Computed values

PtPdTe4 (space group P21/c), (001) surface, 6.6 Å film
functional: DFT-r2SCAN
calculated smallest direct gap: 0.474 eV

Pb3MgO4 (space group I4mm), 2D sheet, number of layers: 1
functional: HSE06@PBE
calculated smallest direct gap: 3.841 eV

ZrSSe (space group P-3m1), 2D sheet, 4L
functional: DFT (LDA)
calculated smallest direct gap: 1.062 eV

ordered MoTe1.5S0.5 (space group Cm), 2D sheet, number of layers: 1
functional: DFT (LDA)
calculated smallest direct gap: 1.133 eV

GeBi2Te4 (space group R-3m), 2D sheet, 2L
functional: HSE03
calculated smallest direct gap: 0.866 eV
experimental value: bulk GeBi2Te4 (R-3m): band gap = 0.2 eV

zinc-blende CdO, (110)-oriented surface, d_slab = 9.1 Å
functional: DFT-PBEsol
calculated smallest direct gap: 0.558 eV
experimental value: bulk CdO (phase not stated): smallest direct gap = 2.28 eV (100 K, thermoreflectance)

BiSnSbTe4 (space group R3m)
functional: DFT-HSE06
calculated smallest direct gap: 0.494 eV

GaS (space group P63mc), 2D sheet, 3L
functional: HSE06@PBE
calculated smallest direct gap: 2.950 eV
experimental value: bulk GaS (hexagonal, P63/mmc): smallest direct gap = 3.05 eV

PdPtSe4 (space group P21/c)
functional: DFT-HSE06
calculated smallest direct gap: 1.350 eV

ordered RuGe0.5Si0.5 (space group P21)
functional: DFT-PBE
remark: doubtful: the gap is so narrow that the bands may be crossed or inverted
calculated smallest direct gap: 0.263 eV
experimental value: RuGe0.5Si0.5 (alloy, P213): band gap = 0.2 eV (electrical transport)

SnHf2S6 (space group C2/m), 2D sheet, number of layers: 1
functional: r2SCAN+D3(BJ)
calculated smallest direct gap: 2.014 eV

SnGePCl (space group Pmn21)
functional: PBE+D2
calculated smallest direct gap: 1.210 eV

WSSe (space group R3m), 2D sheet, number of layers: 1
functional: DFT-PBE
calculated smallest direct gap: 1.851 eV
experimental value: WSSe (alloy, P63/mmc): optical gap = 1.77 eV (1 layer, micro-photoluminescence peak)

BiSbTe3 (space group P21/m), 2D sheet, number of layers: 1
functional: PBE+D3(BJ)
calculated smallest direct gap: 1.060 eV

SnGeSeTe (space group R3m)
functional: HSE06@PBE
calculated smallest direct gap: 0.632 eV

ordered GaSe0.5S0.5 (space group R3m), 2D sheet, 3L
functional: PBE+D3(BJ)
calculated smallest direct gap: 1.420 eV

GaAl2As3 (space group Imm2), (010) surface, 12.1 Å film
functional: DFT-r2SCAN
calculated smallest direct gap: 1.988 eV

diamond-cubic Ge (space group Fd-3m), (111)-oriented surface, d_slab = 6.6 Å, hydrogen termination
functional: DFT-r2SCAN
calculated smallest direct gap: 0.993 eV

rutile TiO2 (space group P42/mnm)
functional: DFT-HSE06
calculated smallest direct gap: 3.330 eV
experimental value: smallest direct gap = 3.2 eV (rutile)

BiSbSeTe2 (space group R3m), 2D sheet, 2L
functional: r2SCAN+D3(BJ)
calculated smallest direct gap: 0.591 eV

β-InSe (space group P63/mmc), 2D sheet, number of layers: 1
functional: r2SCAN+D3(BJ)
calculated smallest direct gap: 2.107 eV
experimental value: bulk InSe (P63/mmc): band gap = 1.34 eV (12 K, photoluminescence)

In2Te5 (space group Cmc21)
functional: HSE06@PBE
calculated smallest direct gap: 1.275 eV

wurtzite ZnS (space group P63mc), (10-10)-oriented surface, d_slab = 9.8 Å
functional: DFT-PBE
calculated smallest direct gap: 2.350 eV
experimental value: bulk ZnS (2H, P63mc): band gap = 3.91 eV (2 K, gap at Gamma)

geikielite (TiMgO3) (space group R-3)
functional: HSEsol
calculated smallest direct gap: 5.232 eV
experimental value: band gap = 3.7 eV (geikielite)